Simulation summary

## In5PSb4 (space group R3m), +3% biaxial strain in the (0001) plane, other dimensions held
HSE06 results
computed E$_{g}$: 0.0 eV

## r-BN (space group R3m), at 1.5 GPa
sX-LDA results
computed E$_{g}$: 4.9 eV
experimental value: BN (3-layer polytype, R3m) at ambient pressure: optical gap 5.95 eV (8 K, micro-photoluminescence)